Calculated properties

formula & space group & theory & volume [A^3/atom] & experiment \\
\hline
Ca$_4$AsTe$_2$Br & P2/m & r2SCAN+rVV10 & 29.6 & - \\
Rh$_2$LaCa$_3$ & C2/m & r2SCAN & 26.8 & - \\
Zr4Fe4Ge7 & I4/mmm & r2SCAN & 15.7 & - \\
LaMgNiAl & Cmc21 & r2SCAN & 20.4 & - \\
IrCuF$_6$ & P$\bar{1}$ & r2SCAN+U & 12.2 & - \\
C$_{14}$H$_{15}$IO$_4$S & P$\bar{1}$ & r2SCAN+rVV10 & 10.2 & - \\
K$_3$LaP$_2$O$_8$ & P2$_1$/m & r2SCAN & 14.6 & - \\
ScTa2Pt9 & P4/mmm & r2SCAN & 15.7 & - \\
K2GaSbBr6 & R3 & r2SCAN+rVV10 & 34.6 & - \\
NiClF$_3$ & P1 & r2SCAN+U+rVV10 & 16.0 & - \\
In$_5$Co$_2$Zr$_4$ & P2/m & r2SCAN & 20.3 & - \\
Co$_6$Zn$_4$MgO$_{16}$ & Cm & r2SCAN+U & 9.8 & - \\
NiSrSb & P6$_3$/mmc & r2SCAN+rVV10 & 24.9 & - \\
Ga2TeSe2 & Cc & r2SCAN+rVV10 & 27.4 & Ga2TeSe2 (I41md): volume = 28.26 Å³/atom (diffraction) \\
NbCuFr$_2$S$_4$ & Fddd & r2SCAN+rVV10 & 31.0 & - \\
CuRh$_2$YB & P4/mmm & r2SCAN & 14.4 & - \\
Cu5MgO8 & F-43m & r2SCAN & 10.1 & - \\
AuRhTa$_6$ & Pm$\bar{3}$ & r2SCAN & 17.3 & - \\
C$_4$H$_8$Br$_4$O$_2$Sn & Pbcn & r2SCAN+rVV10 & 14.2 & volume = 14.56 Å³/atom (298 K, diffraction) \\
Pd$_3$CoAg$_3$O$_8$ & C2/m & r2SCAN+U & 12.3 & - \\
GaY$_4$PS$_2$ & P2/m & r2SCAN & 22.8 & - \\
IrNiCr$_2$ & P4/mmm & r2SCAN & 12.6 & - \\
Ti4Nb4Mo & I4/mmm & r2SCAN & 17.3 & - \\
SnFe$_6$Y$_{12}$ & Im$\bar{3}$ & r2SCAN & 25.0 & - \\